[LDA] hcp Ag(0001) surface (space group No. 194), film thickness 18.8 Å: density of states within about 0.2 eV of the Fermi energy = 0.286 states/eV per atom
[GFN1-xTB (tight binding)] ordered Sn0.25Ge0.75 (space group No. 156): average volume per atom = 26.2 Å³/atom
[HSE] ordered Mg0.25Zn0.75O (space group No. 38), neutral zinc-site vacancy (V_Zn) (site 1 of 2), supercell size: 32 atoms: theoretical largest eigenvalue gap in the neighborhood of the Fermi level = 1.671 eV, theoretical highest occupied to lowest unoccupied eigenvalue gap = 0.384 eV, net magnetic moment of the simulation cell (spin only) = 2 μB, maximum spin magnetic moment on a single atom = 0.509 μB; vs measured: Mg0.25Zn0.75O (alloy, wurtzite, P63mc): band gap = 3.8 eV (film, 300 K, optical absorption)
[r²SCAN] HgO4S(100) surface (space group No. 31), film thickness 6.6 Å: ionisation energy = 7.76 eV
[GGA-PBE] MoCoGe (molybdenum cobalt germanide) (space group No. 157), arsenic-for-germanium substitution (As_Ge) (next to 3 Co and 6 Mo), sublattice concentration 1/9: density of states within about 0.4 eV of the Fermi energy = 1.018 states/eV per atom, spin polarisation of the electronic states near the Fermi level = -18.46 %, net magnetic moment of the simulation cell (spin only) = 11.37 μB, maximum spin magnetic moment on a single atom = 0.841 μB
[GGA-PBE] MgCu2O4 (space group C2/c): lattice constant a = 7.705 Å, unit-cell edge length b = 9.433 Å, unit cell dimension c = 5.448 Å
[rev-vdW-DF2] CdMoO6Te (space group No. 113), ultrathin sheet, 1-layer-thick film: theoretical band gap = 3.21 eV; vs measured: bulk CdMoO6Te (tetragonal, P-421m): band gap = 3.59 eV
[GGA-PBE] anti-NiAs-type NNb: lattice constant a = 2.982 Å, unit cell dimension c = 5.567 Å, mass density = 8.285 g/cm^3, average nearest-neighbour interatomic distance = 2.214 Å, smallest interatomic separation = 2.214 Å; vs measured: a = 2.968, c = 5.535 Å (δ', anti-NiAs type, nominal formula, NbNx); NNb (hexagonal): density = 8.43 g/cm³